r2SCAN+D3(BJ) gives Ag₄OSe in P4mm (remark: doubtful: it relaxed to a cell whose proportions differ from the given one's by over 8%) a static dielectric constant ε0 of 11.2.
PET-MAD-S 1.6 (machine-learned potential) gives Al₂Ag₂La in I4/mmm (+1.5% (110) biaxial strain) (remark: doubtful: it relaxed to a cell whose proportions differ from the given one's by over 8%) a lowest zone-center optical phonon frequency (negative if imaginary) of 78.93 cm^-1.
PET-MAD-S 1.6 (machine-learned potential) predicts that AgMgI₃ in R3̄ (remark: without LO-TO splitting) has a maximum zone-center phonon frequency (no LO-TO splitting) of 229 cm^-1.
In the lab, PbLi2GeS4 (I-42m) shows a band gap of 2.41 eV (tetragonal). SOGGA11-X gives PbLi₂GeS₄ in I4̄2m a theoretical band gap of 4.78 eV.
optPBE-vdW predicts that Ni₂MgP₂ in I4/mmm has a lowest zone-center optical phonon frequency (negative if imaginary) of 113.4 cm^-1.
GGA-PBEsol predicts that ZnCd3SeTe3 in Pmm2 has an aggregate shear-wave velocity VS of 1.662 km s⁻¹ and an elastic Debye temperature θD of 177.0 K.
DFT-LDA gives Si7C in I-42m (at 5 GPa) a theoretical band gap of 0.24 eV.
MS-PBEl predicts that YMg₅ in Cmmm (strained +1.2% in shear between [001] and [100]) has an electronic density of states near the Fermi level (within about 0.2 eV) of 0.565 states/eV per atom, a strain energy Es of 0.339 meV/atom and a shearing stress of 0.369 GPa.
GGA-PBEsol predicts that Ca2FeCo3Si2P2 in C2 (+1.2% biaxial strain in the (001) plane) has a mean atomic volume of 14.2 A^3/atom.
LC-ωPBE predicts that InLaS₂ in P6₃/mmc has a theoretical direct gap Eg,dir of 6.848 eV.
MS-B86bl gives TaW2N3 in R32 a formation enthalpy of -0.25 eV atom⁻¹.
GGA-PBEsol predicts that EuMg₂As₂ in P3̄m1 has a net magnetization of 1.40 μB/atom.
mBEEF predicts that Y₂LaO₄I in P4/mmm has a theoretical direct gap Eg,dir of 2.809 eV.
vdW-DF-cx predicts that Cd₂Ge₂AsP₃ in C2 (+2% [100] uniaxial strain) has a strain energy Es of 2.048 meV/atom and a tension-positive uniaxial stress of 1.400 GPa.
Experimentally, PbAs2S4 (Pnma) has a volume of 23.16 Å³/atom (diffraction). DFT-LDA predicts that PbAs2S4 in R-3m has a mean atomic volume of 20.6 A^3/atom.
HSE gives InFeB2O6 in R-3 (remark: not the ground state; without LO-TO splitting) a maximum zone-center phonon frequency (no LO-TO splitting) of 1256 cm^-1.